DFT results

Mg5SeS4 (C2/m) | r2SCAN | calculated band gap E_g 3.1 eV
cubic NaSr4B3N6 (Im-3m, #229) | derived from diffusion Monte Carlo on cohesion (with LDA's fixed nodes) and from the RPA on formation and cohesion (on r2SCAN's orbitals) | cohesive energy missed by the RPA 0.23 eV/atom
Sc3Mn4Ge4 (Immm), (011) surface | r2SCAN | work function 3.4 eV
triclinic MnC4N4H20Te2 (P-1, #2) | r2SCAN+rVV10 | largest atomic magnetic moment 4.23 μ_B | magnetization 0.00 T | energy change from FM to the most stable non-FM ordering -2 meV per magnetic atom
tetragonal intermetallic MoZnAl2 (I-4m2, #119) | r2SCAN | magnetization M 0.0 μB/atom
monoclinic potassium thallium sulfide KTlS (P21/m, #11) | r2SCAN+rVV10 | atomic volume 31 Å3/atom
rock-salt ThN (Fm-3m) | the RPA on the volume (on r2SCAN's orbitals) | V_RPA 17.15 Å3/atom; vs measured: volume = 17.07 Å³/atom (diffraction)
tetragonal thulium manganese silicide TmMn4Si2 (P42/mnm, #136) | r2SCAN | crystallographic density D_x 6.77 g/cm^3 | decomposition energy (negative if stable) -19 meV atom⁻¹ | total DOS at the Fermi energy 0.48 per eV per atom
monoclinic sodium bismuth oxide Na3BiO4 (P2/c, #13) | a learned potential, harmonic, on a structure that the potential relaxed and DFT didn't | minimum optical mode frequency at Γ from a machine-learning force field (MLFF, imaginary modes negative) 89 cm-1 | highest Γ-point phonon frequency without LO-TO splitting (machine-learning potential) 599 cm-1 | minimum phonon frequency over cell-doubling q-points with a machine-learned interatomic potential (negative values denote imaginary frequencies) 52 cm-1 | largest imaginary phonon frequency from a machine-learning potential (given as negative, 0 if none) 0 cm-1 | highest phonon frequency from a machine-learned interatomic potential 611 cm-1 | first moment of the normalised phonon DOS from a machine-learned potential 295 cm-1
monoclinic intermetallic VCoIr (P21/m, #11) | r2SCAN | atomic volume 13 Å3/atom
monoclinic sodium holmium chloride NaHoCl4 (P2/c, #13) | HSE06 (remark: 4f levels left out) | calculated E_g (direct) 6.29 eV
(203)-oriented monoclinic intermetallic Mn4Al5 surface (C2/m, #12) | r2SCAN | work function 4.5 eV
hexagonal intermetallic Ti3Co2Ga3 (P63/mcm, #193), double counting: fixed, bands: pbesol, kelvin: 600 | PBEsol+DMFT at 600 K with a fixed double counting, paramagnetic | calculated paramagnetic-phase band gap from dynamical mean-field theory 0.0 eV | DMFT mass enhancement 1.43 | coefficient of the T-linear electronic heat capacity per formula unit in DMFT 35.7 mJ/(mol K²) | largest dynamically screened local magnetic moment along a single axis in the paramagnetic phase (DMFT) 0.41 μ_B | largest unscreened (instantaneous) local moment along one axis within DMFT 1.653 μ_B
rhombohedral nickel carbide | PBEsol+DMFT at 600 K with a fixed double counting, paramagnetic | calculated paramagnetic-phase band gap from dynamical mean-field theory 0.0 eV | DMFT mass enhancement 1.36 | coefficient of the T-linear electronic heat capacity per formula unit in DMFT 8.1 mJ/(mol K²) | largest unscreened (instantaneous) local moment along one axis within DMFT 1.05 μ_B | largest dynamically screened local magnetic moment along a single axis in the paramagnetic phase (DMFT) 0.07 μ_B
LiGe3SbTe5 (Cm) | HSE06 | calculated E_g (direct) 0.95 eV
cubic scandium gallium oxide Sc3Ga5O12 (Ia-3d, #230) | G0W0@r2SCAN (with r2SCAN's spin-orbit coupling added) | minimum vertical band gap from one-shot GW with spin-orbit coupling 6.28 eV | calculated difference between the direct and fundamental band gaps (G0W0+SOC) 0.00 eV
trigonal intermetallic ZrTiCr4 (P-3m1, #164) | the RPA on formation and cohesion (on r2SCAN's orbitals) | cohesive energy E_coh from ACFDT-RPA 4.23 eV/atom
BiInO4 (P2/c) | r2SCAN+rVV10 | enthalpy of formation -1.4 eV/atom
(001)-oriented orthorhombic manganese zinc nitride Mn2ZnN surface (Cmcm, #63) | r2SCAN | surface energy per unit area 1.1 J/m^2
orthorhombic KNa2BO3 (Pmmn, #59) | HSE06 | calculated E_g (direct) 4.99 eV
Mg2SnGeN4 (I-42m) | r2SCAN | enthalpy of formation -0.6 eV/atom
hexagonal yttrium copper tin selenide Y3CuSnSe7 (P63, #173) | r2SCAN | atomic volume 24 Å3/atom
antiperovskite Ca3BiN (Pm-3m) | AFQMC on the volume (against r2SCAN) | ΔV/V (AFQMC − DFT) 0.0 %
Sr2NiWO6 (I4/m) | r2SCAN | magnetization M 0.0 μB/atom